First-principles data

r2SCAN meta-GGA predicts that hydrogen at an interstitial site in CrB-type ZrPd has a binding energy of an extra hydrogen atom to the host lattice of 0.58 eV, a V(host + one H atom) − V(host) of -0.1 Å^3 and a Δμ_tot of the cell upon incorporation of a single H atom of 0.00 Bohr magnetons.

r2SCAN+rVV10 gives the (001) surface of PtIrCl7F [C2] a surface formation energy of 0.13 J m⁻².

HSE06 hybrid DFT gives α-lead orthovanadate a calculated bandgap energy of 4.05 eV.

r2SCAN meta-GGA gives Ca4Mg4Fe3H22 [P-43m] a density ρ of 2.54 g/cm3, an energy above the lowest-energy combination of other phases of -8 meV atom⁻¹ and a cohesive energy (E_coh) of 2.91 eV per atom.

Our DFT code (PBEsol) gives Si: silicon with 2 C added and 4 Si removed, in charge state −2, structure 40d60c an E_rel (start = 0) of -0.65 eV.

DFT (PBEsol) predicts that TiC electrode on a HfO2/SiO2 gate dielectric (2.1 nm/0.5 nm) with 3 oxygen-plane and 4 contact-plane vacancies and the second plane containing 2 nitrogen and 1 oxygen has an interfacial separation energy of 9.70 J m⁻².

r2SCAN meta-GGA gives LaAlN2 [I-42d] a cell volume per atom of 14.1 Å^3/atom.

r2SCAN+rVV10 predicts that RbTlF2 [P4/nmm] has a density ρ of 6.95 g/cm3, an energy above the lowest-energy combination of other phases of 56 meV atom⁻¹ and a cohesive energy (E_coh) of 3.59 eV per atom.

r2SCAN+rVV10 gives CdI2-type germanium disulfide a density ρ of 3.82 g/cm3, an energy above the lowest-energy combination of other phases of 114 meV atom⁻¹ and a cohesive energy (E_coh) of 3.69 eV per atom. As measured, GeS2 (phase not stated) has a density of 3.01 g/cm³ and a cohesive energy of 3.63 eV per atom (heats of formation).

HSE06 hybrid DFT predicts that Al2TeO6 [P-31m] has a calculated bandgap energy of 3.67 eV.

r2SCAN+rVV10 gives GeAs2Te4 [R-3m] a density ρ of 6.32 g/cm3, an energy above the lowest-energy combination of other phases of 22 meV atom⁻¹ and a cohesive energy (E_coh) of 2.89 eV per atom. As measured, it has a density of 6.26 g/cm³ (trigonal, X-ray density).

r2SCAN meta-GGA gives MgPt3B [P4mm] a density ρ of 13.97 g/cm3, a cohesive energy (E_coh) of 5.50 eV per atom and a total density of states (TDOS) at E_F of 0.319 per eV per atom.

optB86b-vdW predicts that Mg2OCl2 [R-3m] has a density ρ of 2.78 g/cm3.

r2SCAN+rVV10 gives Ac2Th5Si12 [P6/mmm] a formation energy per atom of -0.60 eV per atom.

DFT (PBE) predicts that AuNbS2 [P-6m2] has a total magnetic moment per atom of 0.00 μB per atom.

r2SCAN meta-GGA predicts that Sr3Zr2O7 [I4/mmm] has a B_0 of 140 GPa.

r2SCAN+rVV10 predicts that delta-yttrium dihydride [Fm-3m] has a total magnetic moment per atom of 0.00 μB per atom.

PBEsol, at the ground state's structure predicts that LuYF6 [P-6] has an estimated depth of the Ce³⁺ 5d level below the conduction band edge of 1.00 eV.

a search for surface states (r2SCAN) gives Y2CF2 [P-3m1] a calculated energy gap at the crystal face of 1.36 eV.

r2SCAN meta-GGA predicts that the (103) surface of PdAc2O4 [I4/mmm] has a surface formation energy of 0.96 J m⁻².

r2SCAN meta-GGA predicts that La2Os2Br [P-6m2] has a density ρ of 8.86 g/cm3, a cohesive energy (E_coh) of 5.90 eV per atom and a total density of states (TDOS) at E_F of 1.147 per eV per atom.

B3LYP-D3(BJ) saddle energies with OrbMol vibrations in transition-state theory and a hole-coating simulation predicts that GeMe3(NHMe), 200 °C has a log10 of the precursor exposure needed to coat the hole, in Pa·s of 4.34 and a base-10 logarithm of the coverage fraction on the slower surface of -9.04.

r2SCAN+rVV10 gives the BaPdSn3 (103) surface [I4mm] a surface formation energy of 0.86 J m⁻².

G0W0 with spin-orbit coupling gives Sn(SO3)(SO4) [P3] a calculated bandgap energy of 6.44 eV.

r2SCAN+rVV10 predicts that half-Heusler YPdSb has a formation energy per atom of -1.24 eV per atom.

DFT (PBE) gives Heusler Ni2ZrGa a total magnetic moment per atom of 0.00 μB per atom.

r2SCAN meta-GGA predicts that K3NaCr2O8 [P-3m1] has a formation energy per atom of -2.14 eV per atom.

r2SCAN+rVV10 predicts that a neutral S vacancy in TlCuHfS3 [Cmcm] (S-rich) has a formation enthalpy of 3.06 eV.

DD-RSH-CAM with spin-orbit coupling predicts that Li2SnS3 [C2/c] has a calculated bandgap energy of 2.76 eV. Experiment gives it a band gap of 2.38 eV.

r2SCAN meta-GGA predicts that Ni12Al8Si4H [P1] (spin-paired calculation) has a formation energy per atom of -0.53 eV per atom.

r2SCAN+U gives Ba2YFeO6 [Fm-3m] a density ρ of 6.21 g/cm3 and an energy above the lowest-energy combination of other phases of 8 meV atom⁻¹.

VASP (PBE, half hole) predicts that the NC–Si–Si–H surface dimer has a N 1s CLS of -0.98 eV, a left-atom Si 2p BE shift of 0.62 eV and a Si(2p) core-electron binding energy shift at the right atom of 0.23 eV.